{"formula": "β-MoB2", "sg": "R-3m", "observed": "MoB2 (P6/mmm): volume = 8.27 Å³/atom (diffraction)", "xc": "HSE06", "average volume per atom [Å³ per atom]": 9}
{"formula": "barium strontium tantalum sulfide Ba₃SrTa₂S₉", "sg": "P3̄m1, trigonal", "xc": "vdW-DF", "average volume per atom [Å³ per atom]": 28}